Simulation summary

Task: estimate the DFT-r2SCAN result for MgPt₃O₆ (Cmmm, #65) (remark: without LO-TO splitting).
Answer: highest Γ-point phonon frequency 739 cm-1

Q: What does DFT-r2SCAN give for cubic Ti₃Sb (remark: without LO-TO splitting)?
A: The highest Γ-point phonon frequency is 275 cm-1.

Q: What does r2SCAN+U give for MnFeV₄O₁₂ (C2, #5) (remark: without LO-TO splitting)?
A: The highest Γ-point phonon frequency is 951 cm-1.

Q: What does DFT-r2SCAN give for SbPO4 (Cmcm) (remark: has imaginary modes; without LO-TO splitting)?
A: The highest Γ-point phonon frequency is 1061 cm-1.
When SbPO4 (monoclinic layered, P21/m) is measured, the highest zone-centre phonon is 1053 cm⁻¹ (powder, 300 K, Raman scattering).

Task: estimate the DFT-r2SCAN result for yttrium carbodiimide (R-3c, #167) (remark: without LO-TO splitting).
Answer: highest Γ-point phonon frequency 2257 cm-1

Q: What does r2SCAN+U give for SrLa2Fe2O7 (I4mm) (remark: without LO-TO splitting)?
A: The highest Γ-point phonon frequency is 634 cm-1.

Task: estimate the DFT-r2SCAN result for LuBiO₃ (R3c, #161) (remark: without LO-TO splitting).
Answer: highest Γ-point phonon frequency 633 cm-1

Q: What does PBEsol+U give for Y₆IrO₁₂ (R-3, #148) (remark: without LO-TO splitting)?
A: The highest Γ-point phonon frequency is 695 cm-1.

Q: What does DFT-r2SCAN give for strontium hydroxide bromide (C2/m, #12) (remark: without LO-TO splitting)?
A: The highest Γ-point phonon frequency is 3791 cm-1.

Task: estimate the DFT-r2SCAN result for Ag₃NpF₈ (I4/mmm, #139) (remark: has imaginary modes; without LO-TO splitting).
Answer: highest Γ-point phonon frequency 386 cm-1

Q: What does r2SCAN+rVV10 give for CsOsCl₆ (R-3m, #166) (remark: has imaginary modes; without LO-TO splitting)?
A: The highest Γ-point phonon frequency is 377 cm-1.

Task: estimate the r2SCAN+U result for Cs₂MnP₂O₇ (Pnma, #62) (remark: without LO-TO splitting).
Answer: highest Γ-point phonon frequency 1200 cm-1